DFT results

crystal; space group; system; theory; remark; result; expt.
MgY2HfO6; No. 14; -; HSE06 hybrid DFT; -; "computed widest gap near the Fermi level 6.503 eV; computed gap between filled and empty levels 6.503 eV"; -
fergusonite LuNbO4; C2/c; Re substituting for Lu, 1 in 4; HSE06 hybrid DFT; -; "computed widest gap near the Fermi level 2.296 eV; computed gap between filled and empty levels 1.209 eV; net spin moment of the cell 2 μB"; -
MgCd2ZnSe4; P-42m; -; DD-r²SCANH; -; "computed widest gap near the Fermi level 2.600 eV; computed gap between filled and empty levels 2.600 eV"; -
In3Ga2P5; No. 5; neutral In monovacancy (site 2 of 2), 30-site supercell; HSE06 hybrid DFT; -; "computed widest gap near the Fermi level 0.924 eV; computed gap between filled and empty levels 0.268 eV; net spin moment of the cell 3 μB; largest spin moment on one atom 0.439 μB"; -
Cd4Hg2Se3Te3; No. 156; Ag replacing Hg (next to 1 Se and 3 Te), 1/6 substitution; PBE0; -; "computed widest gap near the Fermi level 0.365 eV; computed gap between filled and empty levels 0.000 eV"; -
alpha-cristobalite silica; No. 92; -; DFT (PBEsol); -; "computed widest gap near the Fermi level 5.571 eV; computed gap between filled and empty levels 5.571 eV"; SiO2 (quartz, P3121): band gap = 9.0 eV (approximate)
β-V2O5; P21/m; -; BEEF-vdW; -; "computed widest gap near the Fermi level 1.531 eV; computed gap between filled and empty levels 1.531 eV"; V2O5 (orthorhombic, Pmmn): band gap = 2.24 eV (semiconducting state, below transition temperature)
InAl3PAs3; No. 25; neutral As antisite on the P site, 32-site supercell; r²SCAN+D3(BJ); -; "computed widest gap near the Fermi level 1.628 eV; computed gap between filled and empty levels 1.628 eV"; -
Zn4P6N12Se; No. 217; As replacing N, 1/24 substitution; DD-r²SCANH; -; "computed widest gap near the Fermi level 5.130 eV; computed gap between filled and empty levels 5.130 eV"; -
CrVO4-type InPO4; Cmcm; Pb substituting for In, 1 in 8; r2SCAN meta-GGA; -; "computed widest gap near the Fermi level 2.123 eV; computed gap between filled and empty levels 0.237 eV"; undoped InPO4 (orthorhombic, Cmcm): band gap = 4.5 eV
Ti2HgBr4; No. 12; -; HSE06 hybrid DFT; doubtful; "computed widest gap near the Fermi level 0.756 eV; computed gap between filled and empty levels 0.756 eV"; -
Sn3Si11; No. 119; -; HSE12; -; "computed widest gap near the Fermi level 0.720 eV; computed gap between filled and empty levels 0.720 eV"; -
CsMg2Cd2As3; No. 47; Ag replacing Cd, 1/8 substitution; HSE06 hybrid DFT; -; "computed widest gap near the Fermi level 1.312 eV; computed gap between filled and empty levels 0.000 eV"; -
titanium dioxide-II; No. 60; Sb replacing Ti, 1/16 substitution; HSE06 hybrid DFT; -; "computed widest gap near the Fermi level 3.853 eV; computed gap between filled and empty levels 0.000 eV"; TiO2 (Pbcn): band gap = 3.18 eV (powder, nanostructure, valence-loss EELS and UV-VIS diffuse reflectance)
orthorhombic LaInO3; Pnma; -; DFT-LDA; -; "computed widest gap near the Fermi level 2.809 eV; computed gap between filled and empty levels 2.809 eV"; -
MgCd4Zn2Te7; No. 44; Hg replacing Zn (site 1 of 2), 1/4 substitution; HSE06 hybrid DFT; -; "computed widest gap near the Fermi level 1.599 eV; computed gap between filled and empty levels 1.599 eV"; -